Calculated properties

Task: estimate the vdW-DF2 result for TaP (space group I4$_1$md) (ε_[001] = -3.6%, uniaxial) (remark: without LO-TO splitting).
Answer: ω$_{max}$(Γ) 394 cm⁻¹
As measured, unstrained TaP (I41md) has a highest zone-centre phonon of 411 cm⁻¹ (single crystal, Raman at room temperature).

Task: estimate the DFT (r2SCAN) result for Ag$_2$MgI$_4$ (space group P-42m).
Answer: electron band mass 0.27 m_0

Q: What does hybrid DFT (HSE06) give for Mg$_4$HgZnTe$_6$ (space group P3m1) (remark: doubtful: two programs disagree under PBEsol)?
A: The average volume per atom is 33.3 Å3/atom.

Task: estimate the DFT (r2SCAN) result for SrCO3 (space group P21/m).
Answer: static k value 7.3
In experiments on SrCO3 (phase not stated), the static permittivity is 8.85 (291 K, at 0.2 MHz).

Task: estimate the TASK result for GaAl2N3 (space group P4/nmm) (-1.2% biaxial strain in the (110) plane).
Answer: computed bandgap 3.91 eV
When GaAl2N3 (alloy, P63mc) is measured, the band gap is 4.87 eV (film, optical transmittance and reflectance).

Q: What does DFT (r2SCAN) give for ZrTiN2 (space group Pmmn)?
A: The N(E) within ~0.2 eV of E$_F$ is 0.379 states/eV per atom, the polycrystalline shear modulus in the Voigt-Reuss-Hill approximation is 167.7 GPa, the modulus of elasticity (Hill average) is 416.5 GPa, the ν$_H$ is 0.242, the v$_L$ (polycrystal) is 8.783 km s⁻¹ and the isotropic aggregate V$_S$ is 5.127 km s⁻¹.

Task: estimate the mBEEF result for Sc$_2$SSe$_2$ (space group Immm) (at 2 GPa).
Answer: average volume per atom 22.9 Å3/atom

Task: estimate the DFT (r2SCAN) result for ordered BaSrTiTe$_{3.5}$Se$_{0.5}$ (space group P1) (at 2 GPa) (remark: without LO-TO splitting).
Answer: ω$_{max}$(Γ) 347 cm⁻¹

Task: estimate the DFT-PBEsol result for Ba$_2$IrCu (space group R3m) (+1.5% (0001) biaxial strain, out-of-plane dimension fixed) (remark: doubtful).
Answer: average v$_F$ 2.724 10⁵ m/s

Task: estimate the hybrid DFT (HSE06) result for MgPtIn (space group F-43m).
Answer: bulk elastic modulus 89 GPa

Task: estimate the MACE-MPA-0 (machine-learned potential) result for InGa4P2As3 (space group R3m) (+1.2% biaxial strain in the (0001) plane).
Answer: average volume per atom 24.1 Å3/atom

Task: estimate the PET-OMat-S (machine-learned potential) result for HfTiCu (space group P4/mmm).
Answer: heat of formation -0.12 eV/atom

Task: estimate the DFT (LDA) result for CaPbCl4 (space group P4/mmm).
Answer: average volume per atom 24.8 Å3/atom

Q: What does HISS give for Ba$_4$GeP (space group P4/mmm) (shear strain of +1.8% between the [110] and [001] directions)?
A: The N(E) within ~0.2 eV of E$_F$ is 0.544 states/eV per atom, the E$_{strained}$ − E$_{unstrained}$ is 0.350 meV per atom and the shear stress τ is 0.155 GPa.

Task: estimate the HSEsol result for Ga$_4$NP$_3$ (space group Pmm2).
Answer: average volume per atom 17.4 Å3/atom

Task: estimate the MACE-MPA-0 (machine-learned potential) result for MnPd$_7$ (space group Fm-3m) (remark: not the ground state).
Answer: average volume per atom 15.5 Å3/atom